{"compound": "Cu3VO4", "space_group": "I-42m", "observed": "optical gap 1.17 eV (roughly, at an unstated temperature, by diffuse reflectance, on a powder)", "method": "GW (G0W0 from r2SCAN)", "calculated band gap [eV]": 1.12}
{"compound": "lanthanum copper oxysulfide", "space_group": "P4/nmm", "system": "single point on the r2SCAN geometry", "observed": "band gap 3.1 eV (ZrCuSiAs type)", "method": "G0W0 from r2SCAN, plus r2SCAN's shift by spin-orbit coupling", "calculated band gap [eV]": 3.09}
{"compound": "CuO3Y", "space_group": "Pbcm", "method": "GW (G0W0 from r2SCAN)", "calculated band gap [eV]": 2.30}
{"compound": "Ruddlesden–Popper O7Sr3Ti2", "space_group": "I4/mmm", "system": "single point on the r2SCAN geometry", "observed": "band gap 3.14 eV (powder, UV-visible diffuse reflectance)", "method": "evGW0", "calculated band gap [eV]": 4.07}
{"compound": "CrK3Np3S8", "space_group": "R-3m", "method": "HSE06 hybrid DFT", "calculated band gap [eV]": 0.44}
{"compound": "sulvanite-type copper niobium sulfide", "system": "single point on the r2SCAN geometry", "method": "G0W0 from HSE06", "calculated band gap [eV]": 3.02}
{"compound": "AgCd2InS4", "space_group": "I-42m", "method": "GW (G0W0 from r2SCAN)", "calculated band gap [eV]": 2.04}
{"compound": "Ag2BaGeSe4", "space_group": "I222", "observed": "band gap 1.57 eV (orthorhombic)", "method": "GW (G0W0 from r2SCAN)", "calculated band gap [eV]": 1.28}